Within an estimate of Ce³⁺'s light (r²SCAN+U ΔSCF and a learned potential's force constants, scaled to measurement), BaSiF₆ (barium fluorosilicate) (R-3m) is found to have a predicted energy of the 5d–4f luminescence of Ce³⁺ of 5.22 eV.

Within r²SCAN+rVV10, Rh₃Cr₂ (Cmcm) is found to have a net magnetic moment μ of 0.00 Bohr magnetons per atom.

OsAsSe(010) (P2₁/c) was studied in r²SCAN, where its surface energy per unit area equals 1.35 J m-2.

Within r²SCAN, In₂AsTe(110) (P4/mmm) is found to have a surface energy per unit area of 0.20 J m-2.

Within r²SCAN, Nb₂Hf₂C₃ (R-3m) is found to have a G of 152 GPa and an elastic modulus of 376 GPa.

Within r²SCANh, Sn₄CrCa₂₃O₃₂ (P2/m) (remark: the magnetic order is undecided) is found to have a largest atomic magnetic moment of 3.29 Bohr magnetons and a magnetization of 0.05 T.

Within r²SCAN, BaNb₂O₁₁P₂ (R-3m) is found to have a volume per atom of 14.7 Å³ per atom.

Within r²SCAN+rVV10, TlHg₂Sr₃ (Cmmm) is found to have a bulk modulus K of 34 GPa.